| Crystal | Space group | System | Theory | Remark | Cell volume per atom [Å³ per atom] | lab value |
|---|---|---|---|---|---|---|
| Fe2Co2Ni | R3m, rhombohedral | under biaxial strain of -4.5% in the (0001) plane | MEAM (force field) | - | 10.7 | - |
| SnSeO5 | Pnma, orthorhombic | - | DFT-PBE | - | 17.0 | - |
| GaAlO3 | Cm, monoclinic | +2% uniaxial deformation along [001] | PET-MAD-S 1.6 (machine-learned potential) | - | 10.0 | - |
| S | P3121 | - | DFT-PBE | doubtful | 32.3 | S (Fddd): volume = 25.52 Å³/atom (diffraction) |